With r2SCAN+rVV10, we obtain for Mo1 S1 Te1 (R3m) a calculated band-gap energy of 0.60 eV.

Calculations on ordered W₀.₅Mo₀.₅Ru₃ (P6̄m2) (+2% biaxial strain in the (0001) plane) with PET-OMat-S (machine-learned potential) yield an atomic volume of 14.7 Å3/atom.

Calculations on Co5 Cu1 O8 (R3̄m) with PBE+U yield a cell parameter a of 5.767 Å and a c lattice constant of 14.29 Å.

Calculations on Li2 N2 Sn1 (P3̄m1) (+1% uniaxial strain along [0001]) with GW (G0W0@LDA) yield a calculated band-gap energy of 3.05 eV.

With PET-OMat-S (machine-learned potential), we obtain for ScIn3O6 (R3) an atomic volume of 13.0 Å3/atom.

With LDA, we obtain for Ge1 Sc2 Te4 (R3̄m) an atomic volume of 27.5 Å3/atom.

With PBE+D3(BJ), we obtain for ReSTe (R3m) (at 1.5 GPa) an atomic volume of 19.2 Å3/atom. Experiment gives ReSTe (F-43m) at ambient pressure a volume of 21.19 Å³/atom (diffraction).

Calculations on Ni1 Sb1 Sc1 (F4̄3m) (on the lattice of ScPtSb) with LDA yield a magnetization M of 0.00 Bohr magnetons per atom.

With PET-OMat-S (machine-learned potential), we obtain for FeIr2Ni (P4/mmm) (remark: not the ground state; without LO-TO splitting) a highest phonon wavenumber at q = 0 (without LO–TO splitting) of 240 cm-1.

Calculations on Ag2 Ba1 O2 (I4₁/amd) with r²SCAN yield an atomic volume of 18.5 Å3/atom.

Calculations on Mg3BiH3 (Pm-3m) with GGA-PBE yield a m_e* of 0.20 m0.

With GGA-PBE, we obtain for ZrNiGe2 (Pmn21) (+0.5% biaxial strain in the (001) plane) a calculated band-gap energy of 0.00 eV.